Simulation summary

Q: What does SCAN give for Ba2ZrTiO6 (Fm-3m)?
A: The theoretical largest energy gap near the Fermi level is 2.831 eV and the theoretical energy of the lowest unoccupied state relative to the highest occupied state is 2.831 eV.
In the lab, Ba2ZrTiO6 (alloy, Pm-3m) shows a band gap of 3.3 eV (diffuse reflectance).

Q: What does DFT (PBEsol) give for P substituting for Si in diamond cubic Si (Fd-3m) (3.12% P)?
A: The theoretical largest energy gap near the Fermi level is 0.449 eV and the theoretical energy of the lowest unoccupied state relative to the highest occupied state is 0.000 eV.
Experiment gives undoped Si (cubic, Fd-3m) a band gap of 1.12 eV (298 K).

Q: What does r2SCAN+D3(BJ) give for Al_Si in ordered Ge0.5Si0.5O2 (C2221) (sublattice concentration 1/4)?
A: The theoretical largest energy gap near the Fermi level is 4.829 eV and the theoretical energy of the lowest unoccupied state relative to the highest occupied state is 0.166 eV.

Q: What does HSE06@PBE give for neutral v_S (site 1 of 3) in ordered ZnS0.75Se0.25 (P3m1) (32 atoms/cell)?
A: The theoretical largest energy gap near the Fermi level is 1.825 eV and the theoretical energy of the lowest unoccupied state relative to the highest occupied state is 1.825 eV.

Q: What does DFT (PBEsol) give for Cl_O (site 1 of 2) in NaLiNb2O6 (R3) (sublattice concentration 1/24)?
A: The theoretical largest energy gap near the Fermi level is 2.990 eV and the theoretical energy of the lowest unoccupied state relative to the highest occupied state is 0.421 eV.

Task: estimate the r2SCAN+rVV10 result for ordered Mg0.2Zn0.8O (I4/mmm).
Answer: theoretical largest energy gap near the Fermi level 1.915 eV and theoretical energy of the lowest unoccupied state relative to the highest occupied state 1.915 eV
In the lab, Mg0.2Zn0.8O (alloy, wurtzite, P63mc) shows an optical gap of 3.75 eV (film, 300 K, nominal composition, Mg fraction 0.1725 by EDX, Tauc plot of absorption).

Q: What does DFT (PBE) give for sulvanite Cu3VS4 (P-43m)?
A: The theoretical largest energy gap near the Fermi level is 1.022 eV and the theoretical energy of the lowest unoccupied state relative to the highest occupied state is 1.022 eV.
Experiment gives Cu3VS4 (P-43m) a band gap of 1.55 eV (powder, optical spectroscopy).

Q: What does HSE06@PBE give for Zn substituting for B in cristobalite-type BPO4 (I-4) (12.5% Zn)?
A: The theoretical largest energy gap near the Fermi level is 7.760 eV, the theoretical energy of the lowest unoccupied state relative to the highest occupied state is 0.857 eV, the net spin magnetisation per cell is 1 Bohr magnetons and the largest local magnetic moment (spin contribution) is 0.131 Bohr magnetons.